First-principles data

With MACE-MPA-0 (machine-learned potential), we obtain for Ti2NbAl9 (space group C2/m, #12) (remark: without LO-TO splitting) a top zone-centre optical mode of 367 cm⁻¹.
As measured, unstrained Ni2MnSn (Fm-3m) has a saturation moment per atom of 1.02 μB. With rSCAN, we obtain for Heusler Ni2MnSn (space group Fm-3m, #225) (-1.6% equibiaxial strain in (111)) a magnetic moment of 1.08 μB per atom.
With GFN1-xTB (tight binding), we obtain for Pb6ZnSe7 (space group R-3m, #166) a G_Hill of 15.44 GPa, a modulus of elasticity (Hill average) of 43.16 GPa, a C11 of 95.48 GPa, a C12 of 60.60 GPa, a C13 of 58.02 GPa and a C33 of 92.28 GPa.
Calculations on Bi3TaO7 (space group P-1) with SevenNet-0+D3(BJ) (machine-learned potential) yield an incompressibility of 100 GPa.
Calculations on Zn2Cd2SeTe3 (space group R3m, #160) with PET-MAD-S 1.6 (machine-learned potential) yield a G_Hill of 18.04 GPa, a modulus of elasticity (Hill average) of 47.60 GPa, a C11 of 71.85 GPa, a C12 of 30.04 GPa, a C13 of 27.83 GPa and a C33 of 81.24 GPa.
Calculations on Y3PbC (space group Pm-3m, #221) (fixed La3PbC cell) with PET-MAD-S 1.6 (machine-learned potential) yield a longitudinal wave speed cL in a polycrystal of 4.060 km/s, a transverse sound velocity vt of the polycrystalline aggregate of 2.677 km/s and a θD from the mean sound velocity of 286.8 K.
Calculations on Ba2FeTeO6 (space group Fm-3m) with PBEsol yield a ΔEf of -2.00 eV per atom.
Calculations on Mg3ZnO4 (space group Cmmm, #65) with PBEsol yield an incompressibility of 167 GPa.
In experiments on unstrained CdTe (F-43m), the highest zone-centre phonon is 141 cm⁻¹ (Raman scattering). With PBE+D3(BJ), we obtain for cadmium telluride (-1% [111] uniaxial strain) (remark: without LO-TO splitting) a top zone-centre optical mode of 145 cm⁻¹.
With r2SCAN, we obtain for Mg4SSe3 (space group P3m1, #156) a D_calc of 3.011 g/cm3, a ⟨dNN⟩ of 2.520 Å, a lattice parameter a of 4.166 Å, a c of 13.44 Å and a mean distance d_avg of the 4 nearest atoms from the Mg site of 2.542 Å.
Calculations on Al3As2Sb (space group I-4m2, #119) (+1.5% [001] uniaxial strain) with MACE-MPA-0 (machine-learned potential) yield an energy difference ΔE with respect to the unstrained lattice of 0.873 meV atom⁻¹ and a tension-positive uniaxial stress of 0.753 GPa.
In experiments on NiS (P63/mmc), the volume is 13.60 Å³/atom (diffraction). With LDA, we obtain for α-NiS (space group P63/mmc) a volume of 12.5 Å³ per atom.
Calculations on TiNbS4 (space group R-3m, #166) with PET-OMat-S (machine-learned potential) yield a volume of 17.0 Å³ per atom.
Experiment gives CdSb (Pbca) a density of 6.72 g/cm³. Calculations on cadmium antimonide (space group F-43m, #216) with PBE yield a D_calc of 5.559 g/cm3, a ⟨dNN⟩ of 2.832 Å, a lattice parameter a of 6.541 Å and a minimum distance from Cd to any other atom of 2.832 Å.
With PBEsol, we obtain for Al3V2As3 (space group R32, #155) a magnetic moment of 0.28 μB per atom.
Experimentally, CaAl2 (Fd-3m) has a Young's modulus of 85.5 GPa (nanoindentation). With vdW-DF-cx, we obtain for CaAl2 (space group P6/mmm, #191) (P6/mmm symmetry prior to optimization) a DOS within ~0.2 eV of EF of 0.452 states/eV per atom, a ⟨vF⟩ of 7.428 10⁵ m/s, a G_Hill of 42.57 GPa, a modulus of elasticity (Hill average) of 99.48 GPa, a C11 of 138.0 GPa and a C12 of 26.34 GPa.
With LDA, we obtain for Al2SeS (space group Pmn21) (remark: doubtful) an electron effective mass of 0.88 mₑ.
Calculations on Tl3AsSe2S (space group Cm, #8) (under 2 GPa) with PBEsol yield a lattice parameter a of 7.104 Å, a unit-cell edge length b of 9.413 Å, a c of 5.959 Å, a D_calc of 8.214 g/cm3, a ⟨dNN⟩ of 2.632 Å and a minimum distance from Se to its nearest neighbors of 2.420 Å.
With PBE, we obtain for Ce2Cl3Br3 (space group Pm, #6) (-1.2% [010] uniaxial strain) a volume of 29.1 Å³ per atom.
With WC, we obtain for titanium orthosilicate (space group Cmmm, #65) a lowest zone-center optical phonon frequency (negative if imaginary) of 105.1 cm⁻¹.
Calculations on ThOs2Ge2 (space group I4/mmm, #139) with SevenNet-0 (machine-learned potential) yield an incompressibility of 146 GPa.
Calculations on InAg3O2 (space group Cmme) (at 6 GPa) with r2SCAN yield a DOS within ~0.4 eV of EF of 0.166 states/eV per atom.
With PBEsol, we obtain for Fe2CoPd (space group P4/mmm, #123) (-1.5% equibiaxial strain in (001)) a DOS within ~0.2 eV of EF of 0.814 states/eV per atom, a ⟨vF⟩ of 3.213 10⁵ m/s, a spin polarisation in the vicinity of the Fermi level of -59.61 %, a max. atomic spin moment ms of 2.771 Bohr magnetons, an energy difference ΔE with respect to the unstrained lattice of 4.131 meV atom⁻¹ and a half-trace of the in-plane stress tensor (compression negative) of -2.991 GPa.
Calculations on TaMoGe2Si2 (space group Amm2, #38) with PBEsol yield a DOS within ~0.2 eV of EF of 0.294 states/eV per atom.